{"formula": "CaSc2O4", "sg": "Cmcm", "xc": "PBE0", "calculated smallest direct band-gap energy Eg,dir [eV]": 5.48, "mass density [g cm⁻³]": 3.89, "energy relative to the most stable decomposition products [meV per atom]": 17, "observed": "CaSc2O4 (Pnma): density = 3.89 g/cm³"}
{"formula": "Er2TeSe", "sg": "R3m", "xc": "r2SCAN+rVV10", "width of the hyperbolic energy window [eV]": 0.00, "C*ab": 32, "L* value": 74, "CIE a*": 8, "yellowness (b*)": 31, "solar-weighted absorptance of a planar surface [%]": 50}
{"formula": "Sc4ZnAl3", "sg": "R-3m", "case": "(11-23) slab", "xc": "DFT-r2SCAN", "work function φ [eV]": 3.66}
{"formula": "Rh3Te8", "sg": "R-3", "xc": "r2SCAN+rVV10", "mass density [g cm⁻³]": 8.19, "energy relative to the most stable decomposition products [meV per atom]": -19, "cohesive energy per atom [eV per atom]": 3.82, "DOS(EF) [per eV per atom]": 0.30}
{"formula": "NaInSe2", "sg": "R-3m", "xc": "r2SCAN+rVV10", "net magnetic moment μ [μB per atom]": 0.00}
{"formula": "Ta2Ni3Se8", "sg": "Pbam", "xc": "DFT-HSE06", "calculated smallest direct band-gap energy Eg,dir [eV]": 1.07}
{"formula": "shcherbinaite (V2O5)", "xc": "TASK", "calculated Eg [eV]": 2.39, "observed": "band gap = 2.34 eV"}
{"formula": "B20 FeGe", "xc": "DFT-PBEsol", "V/N [Å³/atom]": 12.1, "observed": "volume = 12.89 Å³/atom (diffraction)"}